When Ti2V2Cu3 in P3m1 is calculated with HISS, the electronic density of states near the Fermi level (within about 0.2 eV) is 0.561 states/eV per atom.
When orthorhombic SrPb2Hf3O9 in Cmmm is calculated with HSE06, the formation energy is -2.93 eV/atom.
We ran SOGGA11 on CuSn2As3 in Cc (+4.5% shear strain between [100] and [010]) and found that its energy relative to the unstrained structure is 4.028 meV/atom and its shear stress is 1.075 GPa.
When orthorhombic VRh in Cmmm (-1.5% uniaxial strain along [010]) is calculated with LDA, the electronic density of states near the Fermi level (within about 0.2 eV) is 0.839 states/eV per atom and the mean magnitude of the group velocity on the Fermi surface is 2.639 10⁵ m/s.
When tetragonal Ba2OPo in P4/nmm is calculated with GGA-PBEsol, the K0 is 37 GPa.
When KBaHgSb in P-43m is calculated with r²SCAN, the elastic tensor component C44 is 15.79 GPa, the ν (Hill average) is 0.219, the aggregate compressional wave velocity VP is 2.670 km/s, the vt (polycrystal) is 1.602 km/s and the Debye temperature from elastic constants is 159.1 K.
When K2InScI6 in R3 is calculated with rSCAN (remark: doubtful: it includes the strain energy of another functional's geometry), the formation energy is -1.46 eV/atom.
We ran rev-vdW-DF2 on Cu2VSeS3 in Cm and found that its reflectance at 589 nm is 29.83 %, its real refractive index (589 nm) is 2.846, its k at 589 nm is 1.197, its real refractive index (193 nm) is 1.919 and its k at 193 nm is 1.154.
When BaTi2AlO6 in Cm (+2% uniaxial strain along [001]) is calculated with r²SCAN, the magnetic moment is 0.10 μ_B/atom.
We ran HSE06 on tetragonal VO2 in I4_1/a (on the lattice of NbO2) and found that its theoretical electronic band gap is 2.39 eV. Measurements on unstrained VO2 (monoclinic M1, P21/c) find a band gap of 0.6 eV.
When triclinic C50H56F4N4O2 in P-1 is calculated with LDA (remark: doubtful: it includes the strain energy of another functional's geometry), the formation energy is -0.17 eV/atom.
When rhombohedral Mg4SnS3Te2 in R3m is calculated with PET-MAD-S 1.6 (machine-learned potential) (remark: doubtful: it includes the strain energy of another functional's geometry), the formation energy is -1.12 eV/atom.